Computed values

crystal, space group, case, functional, remark, result, lab value
NbW2Mo, Imm2, "(010) surface, 4.5 Å film", GGA-PBE, -, average nearest-neighbor distance 2.644 Å; separation of the film's two opposite outermost atomic planes 2.455 Å; separation of the closest pair of atoms 2.585 Å, -
diamond cubic Si, Fd-3m, "(111) surface, 12.6 Å film, hydrogen-capped", GGA-PBEsol, -, electron affinity (EA) 3.88 eV, -
Hf4CN3, Pm-3m, "neutral N-on-C antisite defect (N_C), 32-atom cell, from the pure elements", r²SCAN, -, energy of formation -1.32 eV, -
ZrRe2, P63/mmc, -, r²SCAN, -, length of lattice vector a 5.275 Å; unit cell dimension c 8.649 Å; mass per unit volume 14.78 g/cm^3; average nearest-neighbor distance 2.750 Å; mean nearest-neighbour (NN) distance of zirconium for a coordination number of 16 3.127 Å, "a = 5.27, c = 8.635 Å (MgZn2 type (C14))"
Ag2Mg, Cmcm, "(001) slab, 7.1 Å film", EAM (force field), -, specific surface energy 0.72 J/m2, -
ordered In0.5Ga0.5N, Pmc21, "(010) slab, 17.5 Å film", GGA-PBEsol, -, electron affinity (EA) 4.68 eV, -
ordered PbS0.8Se0.2, Immm, "(100) slab, 8.6 Å film", GGA-PBE, -, electron affinity (EA) 3.46 eV, -
Heusler LiAg2Sn, Fm-3m, -, GGA-PBEsol, -, volume per atom 17.5 Å³ per atom, "volume 17.90 Å³/atom (293 K, diffraction)"
TaZrC2, P4/mmm, -, GGA-PBE, -, length of lattice vector a 3.245 Å; unit cell dimension c 4.562 Å; mass per unit volume 10.24 g/cm^3; average nearest-neighbor distance 2.281 Å; separation of the closest pair of atoms 2.281 Å, -
PtSnS2Se2, C2/m, "two-dimensional crystal, 1 layer", r²SCAN, -, ionization energy 6.27 eV, -
body-centered cubic columbium, -, "(001) slab, 4.9 Å film", PET-OMAD-S (machine-learned potential), -, specific surface energy 2.37 J/m2, "Nb (Im-3m): mean surface energy 2.1 J/m² (high temperature, near melting point)"
AlTa, R-3m, "(10-10) slab, 5.9 Å film", GGA-PBE, -, specific surface energy 1.93 J/m2, -
CsGaS2-mC16, C2/c, -, LDA, doubtful, effective mass of electrons 0.29 m_e, -
Ni3CoH4, Pm-3m, -, GGA-PBEsol, -, magnetic moment 0.12 μB per atom, -
VWN2, Imm2, "(100) surface, 5.6 Å film", GGA-PBEsol, -, electron work function 4.51 eV, -
willemite-II trisilicon tetranitride, I-43d, "substitutional Ge impurity at the Si site (Ge_Si), 1 in 12", HSE06@PBE, -, computed largest eigenvalue gap in the neighborhood of the Fermi level 5.163 eV; computed energy gap between occupied and unoccupied states 5.163 eV, undoped Si3N4 (amorphous): band gap 5.0 eV (stoichiometric)
ordered Cd0.2Hg0.8Se, I-4m2, "(100) slab, 4.4 Å film", r²SCAN+D3(BJ), -, ionization energy 5.70 eV, -
Al2Ga2SiO8, C2/m, "(001) slab, 15.0 Å film", GGA-PBEsol, -, ionization energy 6.68 eV, -
tungsten(IV) sulfide, P63/mmc, "two-dimensional crystal, 1 layer", PET-MAD-S 1.6+D3(BJ) (machine-learned potential), -, enthalpy of formation -0.92 eV per atom, -
PbSi5Ge4C2, Cm, -, LDA, doubtful: it includes the strain energy of another functional's geometry, enthalpy of formation 0.35 eV per atom, -
MoWSe3Te, P3m1, "neutral W-site vacancy (V_W), 24-atom cell", revPBE, -, total magnetization of the cell 0.000 μB; highest spin magnetic moment among all atomic sites 0.000 μB, -
Mo2VS4Se2, Cm, "sheet, 2 layers", PBE+D3(BJ), -, magnetic moment 0.05 μB per atom, -
ZrHfGe2O8, P2, -, GGA-PBEsol, doubtful, effective mass of electrons 1.47 m_e, -
Sn2Pb3SSe4, R3m, "(11-20) slab, 8.5 Å film", LDA, -, ionization energy 4.70 eV, -
InScO3, P63/mmc, "substitutional Sn impurity at the In site (Sn_In), 1 in 6", optB88-vdW, -, computed largest eigenvalue gap in the neighborhood of the Fermi level 2.144 eV; computed energy gap between occupied and unoccupied states 0.000 eV, -
Al4SiO8, C2/m, "(001) slab, 22.1 Å film", RPBE, -, ionization energy 6.40 eV, -
Bi3Rb2, Fmmm, "neutral Rb-site vacancy (V_Rb) (10-fold site), 30-atom cell, Bi-rich", SevenNet-l3i5 (machine-learned potential), doubtful: it relaxed to a cell whose proportions differ from the given one's by over 8%, energy of formation 0.46 eV, -
ScZnSi, P-6m2, "neutral Zn interstitial, 36-atom cell", r²SCAN, -, displacement d_max of the most displaced host atom 0.681 Å, -
tantalum disilicide, P3112, "neutral Ta-site vacancy (V_Ta), 27-atom cell", GGA-PBEsol, -, average nearest-neighbor outward relaxation at the defect site -0.073 Å; displacement d_max of the most displaced host atom 0.166 Å, -
GaAl3In2N6, Cm, -, PET-OMat-S+D3(BJ) (machine-learned potential), -, volume per atom 12.2 Å³ per atom, -
LuInO3, R-3, "(10-11) surface, 9.2 Å film", RPBE, -, ionization energy 4.97 eV, -
antimony tritelluride, Pnma, -, LDA, -, hole effective mass mh* harmonically averaged over directions 2.231 m_e, "Sb2Te3 (R-3m): hole mass 0.34 m_e (lower valence band, pocket principal axis m2)"